| Compound | Symmetry | System | Method | Remark | net magnetization [μB/atom] | experiment |
|---|---|---|---|---|---|---|
| trigonal Ru<sub>3</sub>Al<sub>2</sub>Co<sub>7</sub> | #156 | - | r²SCAN | - | 0.96 | - |
| cubic MnFe<sub>3</sub>N<sub>4</sub> | #215 | - | PBEsol | - | 0.06 | - |
| trigonal Mn<sub>2</sub>Rh<sub>3</sub>As | #164 | using the Mn<sub>2</sub>Rh<sub>3</sub>Sb cell parameters | TM | - | 1.66 | - |
| cubic lanthanum cobaltate | #221 | - | BLYP | doubtful | 0.32 | LaCoO3 (perovskite, pseudocubic): saturation moment per atom 0.7 μB (10 K, per Co, at 25 kOe in plane; epitaxial film, tensile-strained on SrTiO3/Si(100), SQUID magnetometry) |
| Mo3Co2Cu3 | R32 | on the lattice of Mo3Rh2Cu3 | SCAN | - | 0.31 | - |
| double perovskite MoFePb2O6 | - | with the lattice vectors of Ba2FeMoO6 | r²SCAN | - | 0.40 | - |
| monoclinic Mn<sub>3</sub>Co<sub>2</sub>Pt<sub>3</sub>Ni<sub>4</sub> | #10 | +3.38% shear, axes [100] and [010] | vdW-DF2 | - | 1.32 | - |
| LaCo6As2 | P4/mmm | - | BLYP | - | 1.08 | - |
| tetragonal Ru<sub>4</sub>IrCoSi<sub>2</sub> | #115 | - | LDA | - | 0.12 | - |
| rhombohedral CaCrF<sub>6</sub> | #148 | - | HISS | doubtful: it relaxed to a cell whose proportions differ from the given one's by over 8% | 0.25 | - |
| rhombohedral Ta<sub>4</sub>Co<sub>7</sub>Ag | #166 | [1-100] axis strained uniaxially by -3% | r²SCAN+rVV10 | - | 0.92 | - |
| orthorhombic Ca<sub>2</sub>FeO<sub>3</sub> | #71 | - | PBEsol | - | 0.42 | - |
| C15 ZrFe<sub>2</sub> | - | using the NpFe<sub>2</sub> cell parameters | MS-B86bl | - | 1.05 | unstrained ZrFe2 (Fd-3m): saturation moment per atom 1.153 μB (single crystal, 4.2 K, saturation magnetization) |
| hexagonal ZrFeSb | #186 | - | r²SCAN | - | 0.54 | - |
| L12 Fe<sub>3</sub>Ga | - | [111] axis strained uniaxially by -1.5% | MN15-L | - | 1.94 | - |
| tetragonal Nb<sub>2</sub>MoCo | #123 | - | PBEsol | - | 0.00 | - |
| cubic Rh<sub>3</sub>Ga | #225 | - | OFR2 | - | 0.43 | - |
| tetragonal FeGaO<sub>4</sub> | #109 | - | OFR2 | - | 0.00 | - |
| orthorhombic Fe<sub>4</sub>Ag<sub>3</sub>Pt<sub>2</sub> | #44 | using the Fe<sub>4</sub>Ni<sub>3</sub>Pt<sub>2</sub> cell parameters | PBEsol | - | 1.13 | - |
| monoclinic RuCo<sub>2</sub>Ni | #8 | pressurized to 8 GPa | r²SCAN | - | 1.20 | - |
| Mn2Pd3Al | P4mm | spins alternating (110) planes | r²SCAN | - | 0.00 | - |
| orthorhombic USSe | #62 | [100] axis strained uniaxially by +1% | PBEsol+SOC | - | 0.52 | unstrained USSe (Pnma): saturation moment per atom 0.5 μB (magnetisation) |
| cubic TaRuCoGa | #216 | +2% (111) biaxial strain | PBEsol+SOC | - | 0.24 | - |
| monoclinic CdTiVO<sub>4</sub> | #8 | using the MnTiVO<sub>4</sub> cell parameters | EV93 | - | 0.33 | - |